First-principles data

Q: What does DFT-HSE06 give for TiAs2O5 (P-421m)?
A: The formation energy per atom is -1.92 eV atom⁻¹.

Q: What does r²SCAN+D4 give for rhombohedral Bi4Ge2Te5 (R-3m)?
A: The density is 7.63 g/cm³, the signed distance to the hull of all other phases (positive above) is 87 meV per atom and the density of states at the Fermi energy is 0.02 per eV per atom.

Task: estimate the r²SCAN+rVV10 result for Nb2Mo2O11 (C2/m).
Answer: volume 13.1 Å³ per atom

Q: What does DFT-HSE06 give for AuSb16F47 (P1)?
A: The calculated SOC-corrected band gap is 3.41 eV.

Task: estimate the r²SCAN+U+rVV10 result for LiCuO2 (P21/m).
Answer: bulk modulus 89 GPa

Task: estimate the DFT-r2SCAN result for orthorhombic Hf2ScGeSi2 (Cmcm).
Answer: modulus of elasticity in shear 85 GPa and Young's modulus E 210 GPa

Q: What does DFT-r2SCAN give for orthorhombic Ir2B (Pnnm)?
A: The calculated band gap is 0.00 eV.

Q: What does DFT-PBEsol give for orthorhombic PtKP (Pnma)?
A: The net spin moment is 0.00 Bohr magnetons per atom.

Q: What does DFT-r2SCAN give for tetragonal GaAuCo4Fe6 (P4/mmm)?
A: The bulk modulus is 179 GPa.

Q: What does DFT-r2SCAN give for rhombohedral Pt3Ni4 (R3)?
A: The elongation of the Wulff shape is 1, the flatness of the equilibrium crystal shape is 1.03, the area-weighted mean surface energy from the Wulff construction is 1.84 J/m^2 and the 5 nm particle formation energy is 0.125 eV atom⁻¹.

Task: estimate the r²SCAN+U result for Na2CoSiO4 (Pc).
Answer: η_OER 0.90 V, reaction Gibbs energy ΔG of the OH-to-O step 2.13 eV, OH* binding free energy ΔG_OH 0.42 eV and distance of the descriptor ΔG(*O) − ΔG(*OH) from 1.6 eV 0.53 eV

Q: What does r²SCAN+rVV10 give for cristobalite-like germanium diselenide (I-42d)?
A: The calculated band gap is 1.80 eV.
Measurements on GeSe2 (P21/c) find a band gap of 2.74 eV (at an unstated temperature).

Q: What does the study of adsorption in HSE06+D4 (starting from r²SCAN's structures) give for the (110) surface of AgScHfSe4 (P4122) (slab: large)?
A: The E_ads of NH3 (HSE06+D4) is -1.41 eV.

Q: What does r²SCAN+U+rVV10 give for orthorhombic MoB2O6 (Pmn2_1)?
A: The net spin moment is 0.00 Bohr magnetons per atom.

Q: What does DFT-r2SCAN give for tetragonal VTiN (P4/nmm)?
A: The modulus of elasticity in shear is 140 GPa and the Young's modulus E is 351 GPa.

Q: What does r²SCAN+rVV10 give for tetragonal TiIn4O4 (I-4)?
A: The volume is 18.7 Å³ per atom.